Simulation summary

Si5C3Ge2 (I-4m2) (at a pressure of 3 GPa) was studied in PBE, where its mean atomic volume equals 13.8 Å³/atom.
ordered InSe0.5S0.5 (Pmn21) (under biaxial strain of +1.6% in the (001) plane) was studied in r²SCAN, where its mean atomic volume equals 27.1 Å³/atom.
HgI (F-43m) was studied in r²SCAN+D3(BJ), where its mean atomic volume equals 46.0 Å³/atom. In the lab, HgI (I4/mmm) shows a volume of 35.39 Å³/atom (diffraction).
Within PBE+D3(BJ), Ti3Se2Te4 (P3m1) is found to have a mean atomic volume of 23.7 Å³/atom.